{"formula": "2H epsilon-gallium(II) selenide", "xc": "DFT-HSE06", "calculated minimum direct band gap [eV]": 1.85, "calculated Eg^SOC [eV]": 1.83, "measured": "smallest direct gap 2.13 eV (10 K, quoted from Cingolani 1988), band gap 2.03 eV (300 K, quoted from Bube 1960)"}
{"formula": "stannous oxide", "sg": "P213", "xc": "DFT-r2SCAN", "cell volume per atom [Å³/atom]": 18.2, "measured": "SnO (P4/nmm): volume 18.13 Å³/atom (296 K, diffraction)"}
{"formula": "Pb12O17", "sg": "P-1", "xc": "DFT-r2SCAN", "shear modulus G [GPa]": 30, "modulus of elasticity [GPa]": 77}
{"formula": "Al2WO6", "sg": "Pnma", "xc": "DFT-r2SCAN", "magnetic moment per atom [μB per atom]": 0.00}
{"formula": "(0 1 0)-oriented ordered Rb0.5Li0.5BaHgSeSF surface", "sg": "C2/m", "xc": "r2SCAN+rVV10", "VBM depth below vacuum [eV]": 3.07}
{"formula": "Ca2ErTaO6", "sg": "P21/c", "xc": "DFT-r2SCAN", "optical permittivity ε_opt": 4.07, "lowest optical phonon frequency at Γ [cm-1]": 79, "top of the phonon spectrum at Γ with the LO–TO correction applied [cm-1]": 796}
{"formula": "La2MoO6", "sg": "I41/acd", "xc": "DFT-r2SCAN", "ΔHf [eV atom⁻¹]": -3.18}
{"formula": "(0 1 0)-oriented AcTaO4 surface", "sg": "C2/c", "case": "against: InP", "xc": "band alignment (HSE06, as a correction to r2SCAN)", "barrier height for electron injection from InP (HSE06) [eV]": 2.53, "HSE06 valence band offset (hole barrier) from InP [eV]": 1.94, "minimum carrier injection barrier from InP at the lowest-energy surface in HSE06 [eV]": 1.94}
{"formula": "Ra5Nb10O19", "sg": "I4/mmm", "xc": "DFT-r2SCAN", "magnetic moment per atom [μB per atom]": 0.00}
{"formula": "Ca2Gd4Al7Si3O23N", "sg": "C2", "xc": "DFT-r2SCAN", "shear modulus G [GPa]": 104, "modulus of elasticity [GPa]": 261}
{"formula": "(1 1 -1)-oriented Ac3FeAl2O9 surface", "sg": "C2/m", "xc": "r2SCAN+U", "E_surf [J m⁻²]": 1.63}
{"formula": "BeAl2C2", "sg": "P1", "xc": "DFT-PBEsol", "density [g cm⁻³]": 2.88, "E_compound − E_competing phases [meV/atom]": 27}
{"formula": "(0 1 0)-oriented Y4Hf4N9 surface", "sg": "Immm", "xc": "DFT-r2SCAN", "E_surf [J m⁻²]": 1.49}
{"formula": "Ni8MnO9", "sg": "P-31m", "xc": "r2SCAN+U", "bulk modulus B0 [GPa]": 206}
{"formula": "CaGa2Se4", "sg": "C2/m", "xc": "r2SCAN+rVV10", "calculated bandgap [eV]": 1.61}
{"formula": "RbCuSe", "sg": "Cmcm", "xc": "r2SCAN+rVV10", "shear modulus G [GPa]": 8, "modulus of elasticity [GPa]": 21}